Computed values

* enargite-type Cu3PSe4, +1% uniaxial strain along [100]: evGW0@r²SCAN (remark: doubtful: the result may owe much to the strain of another method's geometry) theoretical Eg 0.68 eV [experiment: unstrained Cu3PSe4 (Pmn21): band gap 1.35 eV (optical band gap)]
* Ba2LaTaO6 in C2/m, +1% uniaxial strain along [100], other dimensions held: r²SCAN (remark: doubtful) harmonic average of the effective mass of holes over crystal directions 1.817 m_0